When MnPd₇As₂ in I4/mmm is calculated with DFT-r2SCAN, the volume per atom is 16 A^3/atom.
When Cs₂PdBrCl₃ in Amm2 is calculated with r²SCAN+rVV10, the volume per atom is 37 A^3/atom.
We ran DFT-r2SCAN on ScZrMn17 in P1 and found that its volume per atom is 15 A^3/atom.
When Fr₂GeTe₃O₁₂ in R3̄m is calculated with DFT-r2SCAN, the volume per atom is 14 A^3/atom.
We ran r²SCAN+rVV10 on C₈H₁₁NO₂S in P1̄ and found that its volume per atom is 9 A^3/atom. Measurements on it find a volume of 9.82 Å³/atom (299 K, diffraction).
When TlBaSCl in R3m is calculated with r²SCAN+rVV10, the volume per atom is 33 A^3/atom.
We ran DFT-r2SCAN on CaLa₂InC in P4/mmm and found that its volume per atom is 28 A^3/atom.
When W₂Ir₂PtB₅ in Imm2 is calculated with DFT-r2SCAN, the volume per atom is 11 A^3/atom.
We ran DFT-r2SCAN on Fe₆NiGe in C2/m and found that its volume per atom is 12 A^3/atom.
We ran DFT-r2SCAN on Co₂RhPt in I4/mmm and found that its volume per atom is 13 A^3/atom.
We ran DFT-r2SCAN on V₂Ru₅Si in Pbam and found that its volume per atom is 13 A^3/atom.
We ran DFT-r2SCAN on Ca₂In₆Ga in Cmmm and found that its volume per atom is 26 A^3/atom.
When Sr₆P₂ON in C2/m is calculated with r²SCAN+rVV10, the volume per atom is 25 A^3/atom.
When Pd₇Ga₃ in C2/m is calculated with DFT-r2SCAN, the volume per atom is 15 A^3/atom.
When HfTiMnRh in F4̄3m is calculated with DFT-r2SCAN, the volume per atom is 15 A^3/atom.
We ran DFT-r2SCAN on Li₃Ce₂ZrS₆ in C2/m and found that its volume per atom is 21 A^3/atom.